Calculated properties

GaAlN2 in P3m1 by PET-MAD-S 1.6 (machine-learned potential) → C44 102.5 GPa, VRH Poisson's ratio 0.248, Vickers hardness (empirical model) 17.84 GPa, vL (polycrystal) 8.617 km s⁻¹, transverse elastic wave velocity in the polycrystal 4.988 km s⁻¹, Debye temperature derived from elastic moduli 743.3 K
Hf1 Mo3 N6 Nb2 in P6̄m2, P6̄m2 ordering, 33% unlike pairs by PBEsol → total energy with respect to the P3m1-ordered phase 8.545 meV per atom
Al1 La6 Mg1 in P4/mmm, +3% [001] uniaxial strain by PBEsol → average strain perpendicular to the loading direction -0.907 %
alpha-trisilicon tetranitride by PBE → effective mass of electrons 0.70 m₀ [measured: Si3N4 (amorphous): electron mass 0.5 m_e (film, approximate value)]
Au1 Cu2 Sn1 in Pmmn by r2SCAN → cell length a 4.388 Å, unit cell dimension b 5.838 Å, c-axis lattice parameter 4.918 Å, crystallographic density Dx 11.67 g/cm³, mean NN distance 2.699 Å, shortest Sn nearest-neighbour distance 2.759 Å
C1 Zr3 in P6₃22 by PBEsol → formation energy per atom -0.43 eV atom⁻¹
HfSTe, sheet, -1% biaxial strain in its plane by MACE-MPA-0 (machine-learned potential) (remark: without LO-TO splitting) → highest optical phonon frequency at Γ 272 1/cm
Hf2 N5 Ti3 in R3̄m, -1% [0001] uniaxial strain by PET-OMAD-S (machine-learned potential) → total energy per atom referenced to zero strain 1.003 meV per atom, uniaxial stress (tension positive) -3.138 GPa
As4 Ca3 Zn4 in Immm by PBEsol → cell length a 3.998 Å, unit cell dimension b 8.202 Å, c-axis lattice parameter 13.37 Å, crystallographic density Dx 5.161 g/cm³, mean NN distance 2.654 Å
silicon(IV) sulfide in P2₁/c, biaxial ε∥ = +0.5%, (100) plane by B3LYP → calculated minimum direct band gap 4.651 eV
Pt2SSe3 in P21/m by GFN1-xTB (tight binding) (remark: doubtful: it relaxed to a cell whose proportions differ from the given one's by over 8%) → N(E) within ~0.4 eV of EF 0.139 states/eV per atom
Cs2 I6 W1 in Fm3̄m by MACE-MPA-0 (machine-learned potential) → lowest zone-center optical phonon frequency (negative if imaginary) 15.55 1/cm
Th in Fm-3m, started as I4/mmm by SevenNet-l3i5 (machine-learned potential) → atomic volume 32.1 Å³ per atom [measured: volume 32.86 Å³/atom (diffraction)]
Mn2AsCl in P4mm, +3% shear strain between [110] and [001] by rev-vdW-DF2 → N(E) within ~0.4 eV of EF 0.371 states/eV per atom, maximum atom-resolved spin moment 3.452 Bohr magnetons, total energy per atom referenced to zero strain 0.804 meV per atom, shear stress 0.422 GPa
cesium sodium lanthanum chloride in P4/mmm, under 8 GPa pressure by r2SCAN → atomic volume 27.0 Å³ per atom
TiSSe in P-6m2, P-6m2 order with 50% unlike pairs by rev-vdW-DF2 → atomic volume 20.5 Å³ per atom
Sb7 W3 in Im3̄m by WC → N(E) within ~0.4 eV of EF 0.808 states/eV per atom
Hf2Si4C3Ge3 in P3m1 by rev-vdW-DF2 → atomic volume 16.1 Å³ per atom
wurtzite gallium monophosphide by GW (G0W0@PBE) → calculated band gap Eg 2.02 eV [measured: GaP (P63mc): band gap 2.19 eV (nanostructure, film, 10 K, photoluminescence excitation)]
As1 Gd2 O2 in I4/mmm by MACE-MPA-0 (machine-learned potential) → C44 0.41 GPa, VRH Poisson's ratio 0.423
Ge1 Na1 O4 V1 in Pnma by PBE+U → magnetization M 0.00 μB/atom
Mg6 O12 Se1 W1 in R3̄ by HSE06@PBE → calculated minimum direct band gap 4.792 eV
C3 Nb1 Ta2 in Ima2 by LDA → atomic volume 11.7 Å³ per atom
Ge6 Si5 Sn1 in P3m1 by r2SCAN (remark: doubtful: it includes the strain energy of another functional's geometry) → formation energy per atom 0.06 eV atom⁻¹